DFT results

We ran GFN1-xTB (tight binding) on NbMoS4 [P-6m2, #187] (uniaxially strained by -1% along [11-20]) and found that its average volume per atom is 17 A^3/atom.

When NbMoN2 [P-6m2] (-1% biaxial strain in the (0001) plane) is calculated with DFT-PBE, the average volume per atom is 10 A^3/atom.

When LiSbTe2 [P-3m1] (-3% uniaxial strain along [0001]) is calculated with MACE-MPA-0 (machine-learned potential), the average volume per atom is 28 A^3/atom.

When CdZnSn2O6 [R3] (+2% biaxial strain in the (10-10) plane) is calculated with MACE-MPA-0+D3(BJ) (machine-learned potential), the average volume per atom is 13 A^3/atom.

We ran DFT-PBE on NaCl-type strontium sulphide and found that its average volume per atom is 28 A^3/atom. Measurements on SrS (Fm-3m) find a volume of 27.26 Å³/atom (diffraction).

When Ge3Si11 [R3m, #160] is calculated with Tersoff (force field), the average volume per atom is 21 A^3/atom.

We ran PET-OMAD-S (machine-learned potential) on 6H-carborundum [P63mc, #186] (initial space group P63mc) and found that its average volume per atom is 10 A^3/atom. In the lab, it shows a volume of 10.36 Å³/atom (6-layer polytype, diffraction).

We ran DFT-r2SCAN on HfZr2TiO8 [Cmm2, #35] and found that its average volume per atom is 12 A^3/atom.

We ran rVV10 on Co2NiIn [I4/mmm] (+2.4% biaxial strain in the (001) plane) and found that its average volume per atom is 14 A^3/atom.

We ran PBE+D3(BJ) on SnZnO2 [P4mm, #99] and found that its average volume per atom is 17 A^3/atom.

We ran MACE-MPA-0 (machine-learned potential) on LiAgGa2 [Fm-3m, #225] and found that its average volume per atom is 17 A^3/atom.

We ran PBE+D3(BJ) on tin ditelluride [Fd-3m, #227] (biaxially strained by +1.5% in the (001) plane) and found that its average volume per atom is 32 A^3/atom.

When Ga2AlSb3 [Pm, #6] (uniaxially strained by +1% along [001]) is calculated with DFT-PBEsol, the average volume per atom is 29 A^3/atom.

We ran DFT-r2SCAN on Cu2In3Sn [Amm2, #38] (at p = 4.5 GPa) and found that its average volume per atom is 20 A^3/atom.

When ScInAl2O6 [P-3m1, #164] (uniaxially strained by +2% along [11-20]) is calculated with SevenNet-0 (machine-learned potential), the average volume per atom is 11 A^3/atom.

When strontium magnesium tetrafluoride [Cmc21, #36] (biaxially strained by +1% in the (001) plane) is calculated with DFT-PBE, the average volume per atom is 14 A^3/atom. When unstrained SrMgF4 (P21) is measured, the volume is 13.31 Å³/atom (298 K, diffraction).

When hexagonal delafossite ScCuO2 (at p = 3 GPa) is calculated with DFT-PBE, the average volume per atom is 13 A^3/atom. In the lab, ScCuO2 (P63/mmc) at ambient pressure shows a volume of 12.78 Å³/atom (11 K, diffraction).

When YbTiWO6 [P4mm, #99] is calculated with PET-OMat-S (machine-learned potential), the average volume per atom is 13 A^3/atom.

When WMo6C7 [P-6m2, #187] is calculated with MACE-MPA-0 (machine-learned potential), the average volume per atom is 10 A^3/atom.

We ran rigid-ion Morse (force field) on BST 50/50 [Amm2, #38] (uniaxially strained by -3% along [001]) and found that its average volume per atom is 12 A^3/atom.

When LaCu2 [P6/mmm, #191] is calculated with DFT-PBEsol, the average volume per atom is 20 A^3/atom. In the lab, it shows a volume of 20.76 Å³/atom (diffraction).

When γ-InSe [R3m] is calculated with rev-vdW-DF2, the average volume per atom is 30 A^3/atom.

When SrGaAl2Si [P-3m1, #164] (uniaxially strained by -1% along [1-100]) is calculated with DFT-PBE, the average volume per atom is 23 A^3/atom.

When Be2Zn2STe3 [Cm] (+2% biaxial strain in the (001) plane) is calculated with AM05, the average volume per atom is 24 A^3/atom.